Compound  Space group  Case  Method  Remark  Maximum zone-center phonon frequency (no LO-TO splitting) [1/cm]  expt.
NaZn₂Ge₂  I4/mmm  -  DFT-PBEsol  without LO-TO splitting  252  -
ordered PbGe₀.₂₅Sn₀.₇₅  P2  -  DFT (LDA)  without LO-TO splitting  194  -
Hg₃Cd₃SeTe₅  P3m1  -  PET-OMat-S (machine-learned potential)  without LO-TO splitting  153  -
3R-YCuO₂  -  uniaxial strain ε = +0.5% along [0001]  DFT-PBEsol  without LO-TO splitting  669  -
Sc₂LuAlO₆  R3  -  MACE-MPA-0 (machine-learned potential)  without LO-TO splitting  641  -
InP  -  under uniaxial strain of +2% in the [111] direction, other dimensions fixed  DFT-PBEsol  without LO-TO splitting  289  unstrained InP (zinc blende (B3), F-43m): highest zone-centre phonon 306.9 cm⁻¹ (confocal micro-Raman)
rock-salt BaO  Fm-3m  -  DFT (LDA)  doubtful; without LO-TO splitting  110  highest zone-centre phonon 146 cm⁻¹ (infrared TO mode)
NbSe2  -  sheet, +2.4% biaxial strain in its plane  PET-MAD-S 1.6 (machine-learned potential)  without LO-TO splitting  269  -
LaLuO₃  P3m1  uniaxial strain ε = -0.75% along [11-20]  PET-OMat-S (machine-learned potential)  without LO-TO splitting  515  -
KMgAs  P4/nmm  -1.5% biaxial strain in the (100) plane  PET-OMAD-S (machine-learned potential)  without LO-TO splitting  296  -
ordered Sb₀.₅As₁.₅Ga  P3m1  -  DFT (LDA)  without LO-TO splitting  277  -
Co₂Pt₃Al₅  Cmmm  -  PET-OMat-S (machine-learned potential)  without LO-TO splitting  352  -
CsCl-type AlIr  -  -  PET-OMAD-S (machine-learned potential)  without LO-TO splitting  286  -
TiSi  F-43m  at 12 GPa  RPBE  without LO-TO splitting  373  -
MoSn₂  P6₂22  -1.6% (0001) biaxial strain  SevenNet-l3i5 (machine-learned potential)  without LO-TO splitting  181  -
ordered TiSi₀.₅Ge₀.₅  P2/m  +3% (001) biaxial strain  PET-OMAD-S (machine-learned potential)  without LO-TO splitting  334  -
TaAs  I4₁md  -0.5% (001) biaxial strain  DFT-PBE  without LO-TO splitting  252  unstrained TaAs (non-centrosymmetric body-centred tetragonal, I41md): highest zone-centre phonon 260.9 cm⁻¹ (single crystal, 300 K, polarized Raman scattering)
ordered HgS₀.₅Se₀.₅  P3m1  -3% (0001) biaxial strain  Stillinger-Weber (force field)  without LO-TO splitting  346  -
TaNb₂Bi₃  Cm  -  DFT-PBE  without LO-TO splitting  202  -
GaAl7As8  P-4m2  -  DFT-PBEsol  without LO-TO splitting  378  -
rock-salt VC  -  -  DFT-PBEsol  without LO-TO splitting  571  -
KLiTaNbO6  C2  -  DFT-PBE  without LO-TO splitting  749  -
Ba₂S₃  I4₁md  uniaxial strain ε = +3% along [001]  DFT-PBEsol  without LO-TO splitting  471  -
In₂Ga₃P₃As₂  Cm  -  DFT-PBE  without LO-TO splitting  349  -